{"formula": "ordered Sc0.5Ga0.5N", "sg": "P-4m2, tetragonal", "case": "+3% uniaxial strain along [100]", "xc": "DFT-LDA", "harmonic average of the effective mass of holes over crystal directions [m0]": 1.281, "energy difference ΔE with respect to the unstrained lattice [meV per atom]": 6.208, "uniaxial stress (tension positive) [GPa]": 5.136}
{"formula": "Zr9Cr3ReC", "sg": "P63/mmc", "xc": "DFT (PBE)", "formation energy [eV/atom]": -0.07}
{"formula": "Al3Ti2", "sg": "R-3m, rhombohedral", "xc": "DFT (PBE)", "formation energy [eV/atom]": -0.11}
{"formula": "NiCu5", "sg": "C2/m, monoclinic", "case": "-0.75% biaxial strain in the (001) plane", "xc": "EAM (force field)", "energy difference ΔE with respect to the unstrained lattice [meV per atom]": 1.223, "mean biaxial stress (tension positive) [GPa]": -2.261}
{"formula": "HfWTi2O8", "sg": "Pmm2, orthorhombic", "case": "+1.5% biaxial strain in the (001) plane", "xc": "DFT (PBEsol)", "maximum distance from Ti to its first-shell neighbors [Å]": 2.052, "perpendicular strain ε_⊥ along the (001) normal [%]": -2.533}
{"formula": "MnS", "sg": "Cmc21, orthorhombic", "case": "+1.5% uniaxial strain along [100]", "xc": "DFT (PBEsol)", "remark": "doubtful", "harmonic average of the effective mass of holes over crystal directions [m0]": 1.054}
{"formula": "TiC", "sg": "P63mc, hexagonal", "xc": "DFT (PBE)", "atomic volume [Å3/atom]": 11.9, "expt.": "TiC (Fm-3m): volume 10.13 Å³/atom (diffraction)"}
{"formula": "Pb3Zn2S3Se2", "sg": "R3m, rhombohedral", "case": "on the lattice of Cd3Zn2S3Se2", "xc": "DFT (PBEsol)", "remark": "doubtful: a control may not isolate what it is meant to, or may not be quite as described", "average electron effective mass [m0]": 0.61}
{"formula": "W2Mo", "sg": "P-3m1, trigonal", "case": "+1.5% biaxial strain in the (0001) plane", "xc": "PET-MAD-S 1.6 (machine-learned potential)", "remark": "without LO-TO splitting", "highest Γ-point phonon frequency [cm-1]": 192}
{"formula": "Pb2InNbO6", "sg": "Amm2, orthorhombic", "xc": "r2SCAN meta-GGA", "remark": "without LO-TO splitting", "highest Γ-point phonon frequency [cm-1]": 744}
{"formula": "orthorhombic PtSi", "sg": "Pnma", "case": "+2% uniaxial strain along [100], other dimensions held", "xc": "DFT (PBE)", "DOS near E_F (about ±0.2 eV) [states/eV per atom]": 0.240}
{"formula": "ZrSiC2", "sg": "R3m, rhombohedral", "xc": "DFT (PBE)", "minimum optical phonon frequency ω_min at the Γ point (imaginary modes negative) [cm-1]": 135.7}
{"formula": "ScIn3O6", "sg": "R3, rhombohedral", "case": "+2% uniaxial strain along [11-20]", "xc": "MACE-MPA-0 (machine-learned potential)", "atomic volume [Å3/atom]": 13.0}
{"formula": "CoSn2", "sg": "I4/mcm", "case": "+3% biaxial strain in the (001) plane, other dimensions held", "xc": "DFT (PBEsol)", "DOS near E_F (about ±0.2 eV) [states/eV per atom]": 0.534, "energy difference ΔE with respect to the unstrained lattice [meV per atom]": 26.51, "mean biaxial stress (tension positive) [GPa]": 7.389}
{"formula": "ordered InP0.25As0.75", "sg": "I-42m, tetragonal", "xc": "mBJ", "average electron effective mass [m0]": 0.04}
{"formula": "alpha-Ga2O3", "case": "at 1.5 GPa", "xc": "HSE06@PBE", "computed energy band gap [eV]": 4.13, "expt.": "Ga2O3 (α, corundum, R-3c) at ambient pressure: band gap 5.1 eV"}